HfTaNbC3 [Imm2] (-1.5% uniaxial strain along [100]) was studied in SevenNet-0 (machine-learned potential), where its volume per atom equals 12 Å³/atom.
Within optB88-vdW, InAl3SbAs3 [P3m1] is found to have a volume per atom of 27 Å³/atom.
Within PBEsol, monoclinic Zn$_4$CuAu [C2/m] is found to have a volume per atom of 14 Å³/atom.
A15 iron ((001) biaxial strain, ε = +2.4%) was studied in MACE-MPA-0 (machine-learned potential), where its volume per atom equals 12 Å³/atom. Experimentally, unstrained Fe (Im-3m) has a volume of 11.64 Å³/atom (10 K, diffraction).
rhombohedral ZnFeLa$_2$O$_6$ [R$\bar{3}$] (under an applied pressure of 20 GPa) was studied in r²SCAN (remark: doubtful), where its volume per atom equals 11 Å³/atom.
Within PBEsol, InAl2BSb4 [P3m1] is found to have a volume per atom of 28 Å³/atom.
Within HSE06, trigonal HgCd$_5$Se$_4$Te$_2$ [P3m1] (+3% axial strain in the [11$\bar{2}$0] direction) is found to have a volume per atom of 31 Å³/atom.
tetragonal GaInCu$_2$Te$_4$ [I$\bar{4}$] was studied in PET-MAD-S 1.6 (machine-learned potential), where its volume per atom equals 31 Å³/atom.
Within PET-MAD-S 1.6 (machine-learned potential), rhombohedral GaZn$_3$Sc$_4$ [R$\bar{3}$m] is found to have a volume per atom of 19 Å³/atom.
Within HSE06+D3(BJ), NbSn2PtS8 [P2/m] is found to have a volume per atom of 20 Å³/atom.
Within Stillinger-Weber (force field), monoclinic CdZnSSe [Cm] ((001) biaxial strain, ε = +1%) is found to have a volume per atom of 24 Å³/atom.
tetragonal ordered Mg$_{0.25}$Cd$_{0.25}$Zn$_{0.5}$ [I4/mmm] was studied in PBEsol, where its volume per atom equals 17 Å³/atom.
Within LDA, tetragonal AgNiTi$_2$ [P4mm] is found to have a volume per atom of 14 Å³/atom.
Within PET-OMat-S (machine-learned potential), monoclinic Zn$_3$CdSSe$_3$ [Cm] is found to have a volume per atom of 24 Å³/atom.
Within r2SCAN+D3(BJ), rhombohedral silicon phosphide [R3m] is found to have a volume per atom of 20 Å³/atom. When SiP (Cmc21) is measured, the volume is 20.64 Å³/atom (293 K, diffraction).
cubic lithium oxide [Fm$\bar{3}$m] (-1% axial strain in the [001] direction) was studied in r²SCAN, where its volume per atom equals 8 Å³/atom. As measured, unstrained Li2O (Fm-3m) has a volume of 8.26 Å³/atom (diffraction).
Within SG4, tetragonal Ga$_3$CuP$_2$Te$_2$ [P$\bar{4}$m2] is found to have a volume per atom of 23 Å³/atom.
Cd5ZnTe3SSe2 [Cm] was studied in Stillinger-Weber (force field), where its volume per atom equals 29 Å³/atom.
Within PET-OMat-S (machine-learned potential), tetragonal NiPtCo$_2$Fe$_2$ [P4/mmm] is found to have a volume per atom of 12 Å³/atom.
Within LDA, tetragonal ordered InP$_{0.6}$As$_{0.4}$ [I$\bar{4}$m2] is found to have a volume per atom of 26 Å³/atom.
Within r²SCAN, Ta2W2Ti [C2/m] is found to have a volume per atom of 17 Å³/atom.
orthorhombic Al$_2$GaN$_3$ [Imm2] (under an applied pressure of 5 GPa) was studied in PBEsol, where its volume per atom equals 11 Å³/atom.
OF2 [I41/amd] (at 2 GPa) was studied in rVV10 (remark: doubtful: two programs disagree under rVV10), where its volume per atom equals 13 Å³/atom.
rhombohedral chromium diboride [R$\bar{3}$m] was studied in PET-OMat-S (machine-learned potential), where its volume per atom equals 8 Å³/atom. In experiments on CrB2 (P6/mmm), the volume is 7.82 Å³/atom (diffraction).